DFT results

crystal  space group  case  method  result  lab value
half-Heusler GeHfPt  -  -  DFT (LDA)  formation energy -1.0 eV per atom  -
body-centered cubic sodium  -  -  DFT (r2SCAN)  elastic constant C44 6.25 GPa; Poisson's ratio (Hill average) 0.334  C44 = 4.19 GPa (single crystal, 299 K, adiabatic), Poisson's ratio = 0.34 (bcc, 298 K)
tetragonal lanthanum vanadate  I41/amd, #141  -  DFT-PBEsol  volume 15 Å³ per atom  LaVO4 (P21/c): volume = 13.91 Å³/atom (diffraction)
AlInMgO4  R3m, #160  -  RPBE  volume 12 Å³ per atom  -
CN2Ta2W  P-6m2, #187  -  DFT-PBEsol  resistivity times mean free path, ρλ (in the basal plane) 17.98 10⁻¹⁶ Ω m²; resistivity times mean free path, ρλ (along c) 241.6 10⁻¹⁶ Ω m²; Poisson's ratio (Hill average) 0.246; longitudinal speed of sound in a polycrystal 6.493 km/s; transverse speed of sound in a polycrystal 3.767 km/s; elastic Debye temperature 566.3 K  -
SiSn  P-6m2  +0.75% biaxial strain in the (0001) plane  DFT (r2SCAN)  lattice constant a 4.264 Å; lattice constant c 6.978 Å; density 4.437 g/cm³; mean distance to the nearest neighbour 2.494 Å; shortest distance from Sn to its first shell of neighbours 2.615 Å; longest distance from Sn to its first shell of neighbours 2.843 Å  -
AlB2-type zirconium diboride  -  -  DFT-PBE  density of states within about 0.4 eV of the Fermi level 0.095 states/eV per atom  -
C15 Pd2Sr  -  -  WC  density of states within about 0.2 eV of the Fermi level 0.485 states/eV per atom  -
Rh6TaTi  Fm-3m, #225  -  DFT (LDA)  volume 14 Å³ per atom  -
L11 PtAg  R-3m  -  revPBE  calculated band gap 0.0 eV  -
In2N4ScY  R-3m, #166  -  DFT-PBEsol  lattice constant a 3.331 Å; lattice constant c 31.55 Å; density 6.896 g/cm³; mean distance to the nearest neighbour 2.318 Å  -
zinc-blende CdSe  F-43m  +0.5% biaxial strain in the (001) plane  RPBE  mean electron effective mass 0.06 electron masses  CdSe (F-43m): electron mass = 0.119 m_e (film, doped, 10.5 nm, 4.2 K, cyclotron resonance)